How well do first-principles methods describe C2H2Cl2N2PbS2 (P212121)?

### Volume
| source | value | notes |
|---|---|---|
| r2SCAN+rVV10 | 16.93 Å³/atom | calculated |
| lab | 17.56 Å³/atom | 293 K, diffraction |